Pd4CuAl3 in P4/mmm / r2SCAN / cell volume per atom: 13.9 Å^3/atom
Cs2 O2 Zn1 in I4/mmm / PBEsol / cell volume per atom: 26.1 Å^3/atom
Al7 Pd5 in I4mm / SG4 / cell volume per atom: 16.4 Å^3/atom
Au1 Mo1 Pt1 Ta1 in Pmmm / LDA / cell volume per atom: 15.6 Å^3/atom
Cu1 N1 Ni3 in Pm-3m / HSE06 / cell volume per atom: 10.2 Å^3/atom
Cu1 Sb1 Te1 in Pmn21 / r2SCAN / cell volume per atom: 24.2 Å^3/atom
Ga1 In1 N4 Sc2 in R3m / r2SCAN / cell volume per atom: 14.0 Å^3/atom
In1 Se1 in I4/mmm / r2SCAN+D3(BJ) / cell volume per atom: 24.6 Å^3/atom
As1 In1 in I4/m / HISS / cell volume per atom: 23.2 Å^3/atom; vs observed: As1 In1 (F-43m): volume = 27.79 Å³/atom (diffraction)
CaCu2Au3 in P6/mmm / PET-OMAD-S (machine-learned potential) / cell volume per atom: 18.0 Å^3/atom
Li3Ga in Fm-3m, at 3 GPa / HSEsol / cell volume per atom: 14.3 Å^3/atom
In2 Mg1 Sr1 Zn2 in P-3m1 / optB88-vdW / cell volume per atom: 24.0 Å^3/atom
ReRh3 in P63/mmc / AM05 / cell volume per atom: 13.6 Å^3/atom
Ag4 Al1 in Immm / LDA / cell volume per atom: 15.8 Å^3/atom
Cu3Au-type VPt3, uniaxial [111] strain of -1% / MEAM (force field) / cell volume per atom: 14.4 Å^3/atom; vs observed: unstrained VPt3 (Pm-3m): volume = 14.59 Å³/atom (diffraction)
Al2 W1 in Cmcm, at 6 gigapascals / HSE06 / cell volume per atom: 14.5 Å^3/atom
Fe1 Ru1 Sc1 Zr1 in F-43m, -0.75% biaxial strain parallel to (001) / PBEsol / cell volume per atom: 15.5 Å^3/atom
Co2 Cu5 Ni1 in P2/m / HSE06 (remark: doubtful: the cell isn't fully relaxed) / cell volume per atom: 12.1 Å^3/atom
La2InCuSi2 in P-6m2 / LDA / cell volume per atom: 22.2 Å^3/atom
Ga1 Y1 Zn2 in Amm2 / PET-OMat-S (machine-learned potential) / cell volume per atom: 18.7 Å^3/atom
In1 Pd2 Zr1 in Fm-3m / PBEsol / cell volume per atom: 17.4 Å^3/atom
Cl6 Fr1 Pt1 in R-3m / r2SCAN-L / cell volume per atom: 29.8 Å^3/atom
Nb3 O10 V1 in Pm / HSE06+D3(BJ) / cell volume per atom: 13.2 Å^3/atom
Ag2 Al2 S1 Se2 Te1 in C2 / r2SCAN / cell volume per atom: 25.1 Å^3/atom